First-principles data

crystal  symmetry  system  method  remark  result  experiment
Ta<sub>2</sub>NbAsP<sub>2</sub>  No. 9  -  r²SCAN  -  max. Γ phonon freq. (computed cell) 401.6 1/cm; alloy formation enthalpy from the Fdd2 parent compounds Nb<sub>3</sub>AsP<sub>2</sub> and Ta<sub>3</sub>AsP<sub>2</sub> -1.349 meV per atom  -
LaY3TeSe3At4  Cm  -  r2SCAN+D3(BJ)  doubtful: the cells may differ in a second way, such as a distortion that only some of them made, so their differences needn't come from the stated change  max. Γ phonon freq. (computed cell) 215.2 1/cm  -
BaSr<sub>2</sub>O<sub>3</sub>  No. 63  -  r2SCAN+D3(BJ)  -  max. Γ phonon freq. (computed cell) 472.7 1/cm; alloy formation enthalpy from the P63/mmc parent compounds BaO and SrO 18.88 meV per atom  -
Rb<sub>2</sub>CrF<sub>5</sub>  No. 123  +4.5% (001) biaxial strain, out-of-plane dimension fixed  HSE03  -  max. Γ phonon freq. (computed cell) 596.8 1/cm; maximum site-projected spin moment 2.570 μ_B; strain-induced change in total energy 10.31 meV per atom; ⟨σ<sub>∥</sub>⟩ (tension positive) 1.727 GPa  -
BaSrTlTaO<sub>6</sub>  No. 216  -  HSEsol  -  max. Γ phonon freq. (computed cell) 869.9 1/cm  -
Na2PtBr6  R-3  -  r2SCAN+D3(BJ)  -  max. Γ phonon freq. (computed cell) 231.3 1/cm  -
MgScTiCSn  No. 47  -  SevenNet-0 (machine-learned potential)  -  max. Γ phonon freq. (computed cell) 548.8 1/cm; alloy formation enthalpy from the P4/mmm parent compounds MgSc<sub>2</sub>CSn and MgTi<sub>2</sub>CSn -1.408 meV per atom  -
LuScAl<sub>2</sub>O<sub>6</sub>  No. 146  -  r²SCAN  -  max. Γ phonon freq. (computed cell) 740.5 1/cm; alloy formation enthalpy from the R3 parent compounds LuSc<sub>3</sub>O<sub>6</sub> and LuAl<sub>3</sub>O<sub>6</sub> -21.34 meV per atom  -
NiCN<sub>2</sub> (nickel cyanamide)  No. 166  (0001) plane strained biaxially by -3%  MACE-MPA-0 (machine-learned potential)  -  max. Γ phonon freq. (computed cell) 1960 1/cm; strain-induced change in total energy 11.95 meV per atom; ⟨σ<sub>∥</sub>⟩ (tension positive) -6.861 GPa  -
CdZn<sub>2</sub>S<sub>3</sub>  No. 9  -  Stillinger-Weber (force field)  -  max. Γ phonon freq. (computed cell) 464.1 1/cm  -
tetragonal BeAg2SnTe4  I-4  -  HSE06  -  max. Γ phonon freq. (computed cell) 432.1 1/cm  -
Y<sub>2</sub>B<sub>2</sub>O<sub>4</sub>SeS  No. 8  -  HSE06  -  max. Γ phonon freq. (computed cell) 1522 1/cm; alloy formation enthalpy from the Cmc21 parent compounds YBO<sub>2</sub>Se and YBO<sub>2</sub>S 6.019 meV per atom  -
InPbSb  No. 156  -  r²SCAN  -  max. Γ phonon freq. (computed cell) 123.4 1/cm  -
CdHg<sub>5</sub>Te<sub>6</sub>  No. 157  -  r²SCAN  -  max. Γ phonon freq. (computed cell) 144.1 1/cm; alloy formation enthalpy from the P63mc parent compounds CdTe and HgTe 2.570 meV per atom  -
AlIn3S4Se2  Cm  -  r²SCAN  -  max. Γ phonon freq. (computed cell) 451.9 1/cm; alloy formation enthalpy from the I41md parent compounds In<sub>2</sub>S<sub>2</sub>Se and Al<sub>2</sub>S<sub>2</sub>Se -2.638 meV per atom  -
LaLu<sub>3</sub>O<sub>6</sub>  No. 31  -  PBEsol  -  max. Γ phonon freq. (computed cell) 588.9 1/cm; alloy formation enthalpy from the Pnma parent compounds La<sub>2</sub>O<sub>3</sub> and Lu<sub>2</sub>O<sub>3</sub> 18.86 meV per atom  -
Sr3CaSe4  Cmmm  -  HSE06  -  max. Γ phonon freq. (computed cell) 199.6 1/cm  -
Ag<sub>2</sub>GaBTeSe<sub>3</sub>  No. 1  -  PBEsol  -  max. Γ phonon freq. (computed cell) 556.0 1/cm; alloy formation enthalpy from the I-4 parent compounds Ag<sub>2</sub>GaBSe<sub>4</sub> and Ag<sub>2</sub>GaBTe<sub>4</sub> 6.859 meV per atom; hole effective mass (harmonic mean over directions) 0.208 m_e  -
Mg4Cu4As3P  I4mm  -  r²SCAN  -  max. Γ phonon freq. (computed cell) 293.6 1/cm; alloy formation enthalpy from the P4/nmm parent compounds MgCuAs and MgCuP 2.805 meV per atom  -
InSe (indium(II) selenide)  No. 12  -  rVV10  -  max. Γ phonon freq. (computed cell) 211.9 1/cm  -
orthorhombic Cs2AgCuTe2  Amm2  -  PBEsol  -  max. Γ phonon freq. (computed cell) 182.5 1/cm  -
PoS2  P-1  -  rVV10  -  max. Γ phonon freq. (computed cell) 363.7 1/cm  -
K3BAsP  Cc  -  r2SCAN+D3(BJ)-ATM  -  max. Γ phonon freq. (computed cell) 1085 1/cm; alloy formation enthalpy from the C2/c parent compounds K<sub>3</sub>BP<sub>2</sub> and K<sub>3</sub>BAs<sub>2</sub> -0.205 meV per atom  -
CuGaSSe  I212121  -  Hartree-Fock  -  max. Γ phonon freq. (computed cell) 361.1 1/cm  -
Ti<sub>2</sub>FeAl<sub>3</sub>  No. 166  -  PET-OMat-S (machine-learned potential)  -  max. Γ phonon freq. (computed cell) 528.1 1/cm  -
MgZrTiO<sub>5</sub>  No. 36  -  HSE06  -  max. Γ phonon freq. (computed cell) 769.5 1/cm; alloy formation enthalpy from the Cmcm parent compounds MgTi<sub>2</sub>O<sub>5</sub> and MgZr<sub>2</sub>O<sub>5</sub> 14.90 meV per atom  -
LiVSeS<sub>2</sub>  No. 8  -  r²SCAN  -  max. Γ phonon freq. (computed cell) 513.5 1/cm; alloy formation enthalpy from the Cm parent compounds LiVSe<sub>3</sub> and LiVS<sub>3</sub> -8.917 meV per atom  -
Mg2BiN3  Cmc21  -  r2SCAN+D3(BJ)  -  max. Γ phonon freq. (computed cell) 637.9 1/cm  -
SbAlO3  R3m  -  r²SCAN  -  max. Γ phonon freq. (computed cell) 768.3 1/cm  -
NaMnSb  No. 129  uniaxial [100] strain of -1.5%, laterally clamped  r²SCAN  -  max. Γ phonon freq. (computed cell) 211.1 1/cm; maximum site-projected spin moment 4.381 μ_B; strain-induced change in total energy 1.250 meV per atom; uniaxial stress σ (positive in tension) -1.004 GPa  unstrained NaMnSb (P4/nmm): ordered moment 4.08 μB (for Mn, at 24 K, by neutron diffraction)
Cu<sub>4</sub>SeO  No. 215  -  BLYP  -  max. Γ phonon freq. (computed cell) 550.3 1/cm  -
Ag<sub>4</sub>InGaO<sub>8</sub>  No. 82  -  MACE-MPA-0 (machine-learned potential)  -  max. Γ phonon freq. (computed cell) 532.7 1/cm  -